crystal, symmetry, system, method, "computed direct gap Eg,dir [eV]", measured
antiperovskite Na3OCl, -, "+1.5% biaxial strain in the (001) plane, other dimensions held", HSE06@PBE, 3.618, -
trigonal yttrium scandium aluminum nitride YScAlN3, P3m1, -2% biaxial strain in the (0001) plane, PBEsol, 1.327, -
cubic potassium phosphide (K3P), Fm-3m, -, PBE, 1.080, -
monoclinic silica (SiO2), Cc, -, r2SCAN, 6.338, "SiO2 (P42/mnm): optical gap 8.75 eV (single crystal, 290 K, optical absorption threshold)"
trigonal beryllium zinc sulfide BeZnS2, P3m1, "+3% uniaxial strain along [0001], other dimensions held", r2SCAN, 3.476, -
trigonal magnesium cadmium sulfide MgCdS2, P3m1, "+3% uniaxial strain along [0001], other dimensions held", PBE0@PBE, 3.534, -
GaAl2P2As, P3m1, +2% biaxial strain in the (0001) plane, PBEsol+D3(BJ), 1.309, -
rock-salt strontium selenide, Fm-3m, -, GW (G₀W₀@LDA), 3.954, "smallest direct gap 4.47 eV (NaCl type, single crystal, 2 K, direct gap at X point)"
antifluorite Li2S, Fm-3m, +2.4% biaxial strain in the (111) plane, GW (G₀W₀@PBE), 5.772, -
GaInN2, P3m1, -, GW (G₀W₀@PBE), 0.990, "In0.5Ga0.5N (alloy, wurtzite, P63mc): band gap 1.75 eV (film, 295 K, optical absorption)"
tetragonal lead titanate, P4mm, at 5 GPa, LDA, 1.601, -
trigonal cadmium metaarsenate (CdAs2O6), P-31m, at 6 GPa, HSE06, 4.503, -